Ag5CuSn6 (R-3) by PBEsol -> volume 22 Å³/atom
ordered NaMgSb0.5P0.5 (Cm) by MACE-MPA-0 (machine-learned potential) -> volume 29 Å³/atom
NbZrC2 (R-3m) by PBE -> volume 12 Å³/atom
L12 Ni3Ti (Pm-3m) by MEAM (force field) -> volume 12 Å³/atom; vs measured: Ni3Ti (P63/mmc): volume 11.67 Å³/atom (diffraction)
HgCdBeSe3 (P3m1) by r2SCAN -> volume 25 Å³/atom
Si4Ge2CSn (P3m1) by PBE -> volume 20 Å³/atom
ordered W0.5Mo0.5S1.25Se0.75 (Cm) by r2SCAN+D3(BJ) -> volume 19 Å³/atom
RuTi2Sr3O9 (P-3m1) by MACE-MPA-0 (machine-learned potential) -> volume 12 Å³/atom
ZrTiSi2 (Pmc21) by SevenNet-l3i5 (machine-learned potential) -> volume 17 Å³/atom
Rb2PdTe2 (Immm) by PET-OMat-S (machine-learned potential) -> volume 36 Å³/atom
NiYSb (F-43m) by r2SCAN -> volume 21 Å³/atom; vs measured: volume 20.96 Å³/atom (diffraction)
Ti3Ta (Fm-3m) by r2SCAN -> volume 17 Å³/atom
Pb3SnC2Ge2 (P3m1) by PET-OMAD-S (machine-learned potential) -> volume 24 Å³/atom
Sc2GaN3 (Cmc21) by r2SCAN -> volume 13 Å³/atom
KRb2F3 (C2/c) by r2SCAN -> volume 21 Å³/atom
ordered TaAs0.5P0.5 (Amm2) by PBEsol -> volume 16 Å³/atom